First-principles data

DFT (PBEsol) predicts that C2 Nb1 Pb1 Si2 Sn2 (space group No. 6) (m/n superlattice, m = 1, n = 1) has a D_calc of 7.316 g/cm³, a mean distance to the closest neighbouring atom of 2.207 Å, a lattice constant a of 4.409 Å, a unit-cell edge length b of 3.122 Å, a cell length c of 10.25 Å and a cell angle beta (conventional cell) of 96.63 degrees. DFT (PBE) gives Al1 In2 N4 Sc1 (space group No. 13) (m/n superlattice, m = 2, n = 2) a G_H of 107.7 GPa, a VRH-averaged elastic modulus E of 270.8 GPa and a m_h* (harmonic average over directions) of 0.479 m_e. DFT (PBEsol) gives Al1 Hf3 Sn1 Zr3 (space group No. 148) (m/n superlattice, m = 2, n = 2) an E_form of -0.3 eV/atom. r2SCAN meta-GGA predicts that Ti2AlN (space group P63/mmc) has an E_form of -1.3 eV/atom. SCAN gives S2 Se2 Sn1 Zr1 (space group No. 35) (m/n superlattice, m = 4, n = 4) (remark: doubtful: it includes the strain energy of another functional's geometry) an E_form of -0.9 eV/atom. MACE-MPA-0 (machine-learned potential) predicts that CdMgO2 (space group P-4m2) has an E_form of -1.9 eV/atom. PET-MAD-S 1.6 (machine-learned potential) predicts that WO3 (space group P4/nmm) has a mean atomic volume of 14 Å³ per atom. When it is measured, the volume is 13.83 Å³/atom (diffraction). DFT (PBEsol) predicts that In1 Nb6 Pt1 (space group No. 115) (m/n superlattice, m = 2, n = 2) has a DOS within ~0.4 eV of E_F of 1.018 states/eV per atom. DFT-LDA predicts that GeS2 (space group Ibam) has a m_e* of 0.52 m_e. rev-vdW-DF2 predicts that a two-dimensional (2D) nanosheet of Cr1 I1 P1 (untwisted bilayer, P facing a hollow of the other layer) has a lattice constant a of 3.554 Å, a mean distance to the closest neighbouring atom of 2.502 Å, a thickness d from the bottommost to the topmost atom of 9.204 Å and a distance between the centres of the two layers of 6.130 Å. DFT (PBEsol) predicts that Ga1 Li1 S1 Se1 (space group No. 13) (m/n superlattice, m = 2, n = 2) has an E_form of -0.9 eV/atom. optB88-vdW gives Al1 Ge1 La2 Pt4 Si2 (space group No. 99) (m/n superlattice, m = 1, n = 1) a DOS within ~0.4 eV of E_F of 0.507 states/eV per atom. r2SCAN+D3(BJ) gives a two-dimensional (2D) nanosheet of Co1 O2 (bilayer, one layer rotated by 180°, O directly above O) a lattice constant a of 2.778 Å, a mean distance to the closest neighbouring atom of 1.856 Å, a thickness d from the bottommost to the topmost atom of 6.580 Å and a distance between the centres of the two layers of 4.710 Å. HSE06 hybrid DFT predicts that Ga1 O3 Sc1 (space group No. 194) has a calculated band gap of 4.9 eV. DFT-LDA predicts that Al1 As1 Ga1 Sb1 (space group No. 6) (m/n superlattice, m = 1, n = 1) has an E_form of -0.2 eV/atom. Stillinger-Weber (force field) gives ZnHgS2 (space group P3m1) a compression modulus of 87 GPa.